Task: estimate the r2SCAN result for A15 W3Si (space group Pm-3n).
Answer: atomic volume 14.8 Å3/atom

Task: estimate the r2SCAN+rVV10 result for triclinic Sn2MoTe5 (space group No. 2).
Answer: atomic volume 31.6 Å3/atom

Q: What does r2SCAN give for orthorhombic CeBN (space group No. 63) (NM calculation)?
A: The atomic volume is 12.7 Å3/atom.

Task: estimate the r2SCAN result for Y2WN4 (space group Fd-3m).
Answer: atomic volume 14.2 Å3/atom

Q: What does r2SCAN give for Ti3S (space group Cmcm)?
A: The atomic volume is 15.0 Å3/atom.

Task: estimate the r2SCAN+rVV10 result for monoclinic SbSe3 (space group No. 11).
Answer: atomic volume 27.5 Å3/atom

Task: estimate the r2SCAN result for trigonal VMoC (space group No. 157).
Answer: atomic volume 11.6 Å3/atom

Task: estimate the r2SCAN result for hexagonal Fe6Ge2Si (space group No. 189).
Answer: atomic volume 12.2 Å3/atom

Task: estimate the r2SCAN+rVV10 result for tetragonal CrSCl (space group No. 88).
Answer: atomic volume 19.6 Å3/atom

Q: What does r2SCAN give for triclinic ZnBeAlSi2BN6 (space group No. 1)?
A: The atomic volume is 8.8 Å3/atom.

Q: What does r2SCAN give for triclinic ScTiPt2 (space group No. 2)?
A: The atomic volume is 17.1 Å3/atom.

Q: What does r2SCAN+rVV10 give for triclinic Bi2ZrO5 (space group No. 2)?
A: The atomic volume is 13.8 Å3/atom.

Task: estimate the r2SCAN+rVV10 result for monoclinic Sr2MoO5 (space group No. 14).
Answer: atomic volume 13.6 Å3/atom

Task: estimate the r2SCAN result for triclinic Cu2Ti2O5 (space group No. 2).
Answer: atomic volume 15.7 Å3/atom

Q: What does r2SCAN give for triclinic MgZnGeO3 (space group No. 2)?
A: The atomic volume is 13.3 Å3/atom.

Task: estimate the r2SCAN+rVV10 result for trigonal Bi4Se5 (space group No. 164).
Answer: atomic volume 29.5 Å3/atom

Q: What does r2SCAN+rVV10 give for tetragonal Ba4Mn2As2Te3 (space group No. 139)?
A: The atomic volume is 30.7 Å3/atom.

Task: estimate the r2SCAN+rVV10 result for monoclinic Fe2Se3 (space group No. 12).
Answer: atomic volume 24.4 Å3/atom

Q: What does r2SCAN+rVV10 give for NbMn2 (space group I4/mmm)?
A: The atomic volume is 15.3 Å3/atom.

Task: estimate the r2SCAN+rVV10 result for triclinic Sn3NbTe5 (space group No. 1).
Answer: atomic volume 30.6 Å3/atom

Task: estimate the r2SCAN result for monoclinic La2PdIrO6 (space group No. 11).
Answer: atomic volume 13.5 Å3/atom

Q: What does r2SCAN give for rhombohedral Ga2V4S7 (space group No. 160)?
A: The atomic volume is 18.4 Å3/atom.

Q: What does r2SCAN+D4 give for hexagonal Li2CdGe (space group No. 194)?
A: The atomic volume is 18.3 Å3/atom.

Task: estimate the r2SCAN+U+rVV10 result for LaFeSnO5 (space group Pbam).
Answer: atomic volume 13.1 Å3/atom

Q: What does r2SCAN give for monoclinic Ta4Si (space group No. 5)?
A: The atomic volume is 17.2 Å3/atom.

Q: What does r2SCAN give for orthorhombic LiSc2TaO6 (space group No. 31)?
A: The atomic volume is 11.6 Å3/atom.

Task: estimate the r2SCAN+rVV10 result for orthorhombic Hf6AlP2 (space group No. 23).
Answer: atomic volume 18.2 Å3/atom

Q: What does r2SCAN give for monoclinic SrAg3GaSe4 (space group No. 12)?
A: The atomic volume is 23.7 Å3/atom.

Q: What does r2SCAN give for cubic Mn3Be3C (space group No. 227)?
A: The atomic volume is 9.4 Å3/atom.

Measurements on Ba2As (I4/mmm) find a volume of 38.07 Å³/atom (diffraction).
Task: estimate the r2SCAN+rVV10 result for Ba2As (space group I4/mmm).
Answer: atomic volume 37.0 Å3/atom

Task: estimate the r2SCAN result for tetragonal La2Er2Mg2InAl (space group No. 99).
Answer: atomic volume 27.4 Å3/atom

Q: What does r2SCAN+rVV10 give for rhombohedral V3AlBi (space group No. 166)?
A: The atomic volume is 17.3 Å3/atom.